Computed values

| Crystal | Space group | Case | Method | Remark | Result | measured |
|---|---|---|---|---|---|---|
| monoclinic MoZrSe₄ | #10 | - | vdW-DF | - | density of states within about 0.2 eV of the Fermi level 0.678 states/eV per atom | - |
| Ti3Mo5 | P4/mmm | - | SG4 | - | density of states within about 0.2 eV of the Fermi level 1.047 states/eV per atom | - |
| Hf4NbGa3 | I4/mmm | on the lattice of Ti4NbGa3 | DFT (r2SCAN) | - | density of states within about 0.2 eV of the Fermi level 0.277 states/eV per atom | - |
| orthorhombic CoIr₂Fe | #59 | ε_biax = -1% in the (001) plane | MS-B86bl | - | density of states within about 0.2 eV of the Fermi level 0.964 states/eV per atom; spin polarisation near the Fermi level 41.39 %; largest spin moment on one atom 2.326 μB | - |
| monoclinic Cr₂NbSe₅S | #8 | +1% strain along [010], no Poisson relaxation | rev-vdW-DF2 | - | density of states within about 0.2 eV of the Fermi level 0.448 states/eV per atom; spin polarisation near the Fermi level 30.35 %; largest spin moment on one atom 2.512 μB; energy relative to the unstrained cell 0.529 meV/atom; uniaxial stress, positive in tension 1.116 GPa | - |
| copper(II) chloride | - | free-standing 2D crystal, uniaxially strained in-plane by -2.4%, normal to a shortest lattice vector | DFT (PBEsol) | doubtful: a missing or small moment may come from starting with too little spin, or none | density of states within about 0.2 eV of the Fermi level 1.083 states/eV per atom | - |
| rhombohedral NbTi₂CrN₄ | #160 | using the CrV₂NbN₄ cell parameters | DFT (r2SCAN) | - | density of states within about 0.2 eV of the Fermi level 0.381 states/eV per atom; spin polarisation near the Fermi level 3.92 %; largest spin moment on one atom 2.610 μB | - |
| L10 PtCo | - | [100]–[001] shear strain: +1.12% | DFT (LDA) | - | density of states within about 0.2 eV of the Fermi level 1.185 states/eV per atom; mean Fermi velocity 3.784 10⁵ m/s; spin polarisation near the Fermi level -50.75 %; largest spin moment on one atom 1.666 μB; energy relative to the unstrained cell 0.797 meV/atom; shear stress 1.787 GPa | PtCo (P4/mmm): ordered moment 1.7 μB (for Co, on a powder) |
| tetragonal strontium copper oxychloride | #139 | +1% uniaxial deformation along [110] | SCAN+rVV10 | - | density of states within about 0.2 eV of the Fermi level 0.122 states/eV per atom | - |
| tetragonal Al₄Ni₅Mo | #123 | ε_biax = +1.5% in the (001) plane | MVS | - | density of states within about 0.2 eV of the Fermi level 0.627 states/eV per atom | - |
| cubic IrRe₃ | #221 | - | DFT (LDA) | - | density of states within about 0.2 eV of the Fermi level 0.726 states/eV per atom; mean Fermi velocity 5.673 10⁵ m/s | - |
| monoclinic Sn₄AgMgBa₄ | #8 | [100]–[010] shear strain: +4.5% | DFT (r2SCAN) | - | density of states within about 0.2 eV of the Fermi level 0.401 states/eV per atom; energy relative to the unstrained cell 4.638 meV/atom; shear stress 0.944 GPa | - |
| cubic lanthanum nitride | #225 | using the ThN cell parameters | AM05 | - | density of states within about 0.2 eV of the Fermi level 0.192 states/eV per atom; mean Fermi velocity 3.688 10⁵ m/s | - |
| trigonal PbGe₃C₂ | #156 | - | MS0 | doubtful | density of states within about 0.2 eV of the Fermi level 0.104 states/eV per atom | - |
| HfCoSi | R-3m | on the lattice of VCoSi | DFT (r2SCAN) | - | density of states within about 0.2 eV of the Fermi level 0.358 states/eV per atom; shear modulus (Hill average) 93.11 GPa; Young's modulus (Hill average) 253.9 GPa; elastic constant C11 420.9 GPa; elastic constant C12 259.4 GPa; elastic constant C13 268.8 GPa | - |
| cubic Ni₇Co | #225 | - | AM05 | - | density of states within about 0.2 eV of the Fermi level 1.563 states/eV per atom; spin polarisation near the Fermi level -80.45 %; largest spin moment on one atom 1.627 μB | - |